Within DFT (r2SCAN), a silver interstitial defect (Ag_i) in LaLu3Cr6O24 (space group #2) is found to have a partial atomic volume of a single added Ag atom of 2.4 Å³ and a change in total magnetic moment of the cell on adding one Ag atom of 0.73 μB.
Within DD-RSH-CAM with spin-orbit coupling, thallium arsenic selenide (space group #160) is found to have a theoretical energy band gap of 0.9 eV. As measured, it has a band gap of 1.3 eV.
Within DFT (r2SCAN), tetragonal Mn3Ge is found to have an elastic shear modulus of 84 GPa and a Young's modulus of elasticity of 204 GPa.
Within hybrid DFT (HSE06), AgNiVO4 (space group #62) is found to have a theoretical energy band gap of 3.5 eV.
Within DFT (r2SCAN), Sc2NiSi6 (space group #65) is found to have an elastic shear modulus of 81 GPa and a Young's modulus of elasticity of 194 GPa.
Na2BaSr6Si2S7 (space group #11) was studied in r2SCANh, where its theoretical minimum vertical gap between the valence and conduction bands equals 2.37 eV, its theoretical band gap including spin-orbit coupling equals 2.37 eV, its theoretical density equals 3.32 g/cc and its E_hull (compound itself excluded from the hull) equals 40 meV/atom.
V2O5 (space group P42/m) was studied in r2SCAN+D4, where its Wulff-averaged surface energy equals 0.34 J m⁻², its fractional area of the dominant set of symmetry-equivalent faces on the Wulff polyhedron equals 72 %, its flatness of the crystal's equilibrium form equals 1, its crystal elongation from the Wulff construction equals 2.41, its sphericity (Wulff construction) equals 0.80 and its ΔEf (5 nm particle) equals -2.409 eV per atom.
BaGeN2 (space group #64) was studied in DFT (r2SCAN), where its magnetization M equals 0.0 μ_B/atom.
Co2Ge3TaO12 (space group #35) was studied in r2SCAN+U, where its theoretical density equals 6.82 g/cc and its E_hull (compound itself excluded from the hull) equals 76 meV/atom.
Ba3W2O9 (space group #167) was studied in DFT (r2SCAN), where its volume equals 15 Å3/atom. In the lab, it shows a volume of 14.77 Å³/atom (diffraction).
Within DFT (r2SCAN), MgFe2Ir4Al (space group P4/mmm) is found to have an elastic shear modulus of 122 GPa and a Young's modulus of elasticity of 312 GPa.
Within DFT (r2SCAN), the boron nitride (11-20) surface (space group #160) is found to have a surface energy σ of 2.7 J m⁻².
Within DFT (PBEsol), Zr3SnO8 (space group Ia-3) is found to have a volume of 11 Å3/atom.
tetragonal bismuth(III) oxychloride (space group #129) was studied in r2SCAN+rVV10, where its volume equals 19 Å3/atom. When it is measured, the volume is 18.52 Å³/atom (diffraction).
Cu2MgSiTe4 (space group #31) was studied in r2SCAN+rVV10, where its magnetization M equals 0.0 μ_B/atom.
BaSrMg4N4 (space group #164) was studied in hybrid DFT (HSE06), where its theoretical minimum vertical gap between the valence and conduction bands equals 2.18 eV.
TeSeO4 (space group #46) was studied in r2SCAN+rVV10, where its magnetization M equals 0.0 μ_B/atom.
the LaNd3Ag4Cl16 (112) surface (space group #81) was studied in r2SCAN+rVV10, where its surface energy σ equals 0.4 J m⁻².
The (0001) surface plane of RbNi2GeO3(AsO4) (space group #148) was studied in r2SCAN+U+rVV10, where its VBM depth below vacuum equals 4.1 eV.
K15BaO(CN2)7(OH) (space group #8) was studied in derived from HSE06, and from the study of self-trapping (r2SCAN+rVV10, with the carrier's self-interaction removed), with any spin-orbit correction, where its theoretical band gap (including any spin-orbit correction) minus the self-trapped hole level depth equals 3.07 eV.
Within RPBE, the Pb2MgZn7Sn2O8 (001) surface (space group #1) (remark: relaxed again to a volume 10% larger than its try's) is found to have an adsorption energy of atomic hydrogen at the GGA-RPBE level of 0.24 eV, an E_ads of OH (RPBE) of 0.62 eV and a ΔE_H* − ΔE_OH* from RPBE of -0.38 eV.
Within r2SCAN+U+rVV10, Cu3Ga9O16 (space group #2) is found to have a highest magnetic moment on any atom of 0.68 μB, a volume magnetization μ0M of 0.00 T and a lowest energy among non-FM spin configurations, referenced to FM of -3 meV per magnetic atom.
Boron on the carbon site (BC) in C8H (space group #164) was studied in r2SCAN+rVV10, against HSE06's band edges, where its depth of the impurity acceptor level above the top of the valence band equals 0.35 eV and its trap depth of the deepest defect level, relative to the nearest band edge equals 0.35 eV.
Within r2SCAN+rVV10, the W2Te3Se (0001) surface (space group #194) is found to have a VBM depth below vacuum of 4.9 eV.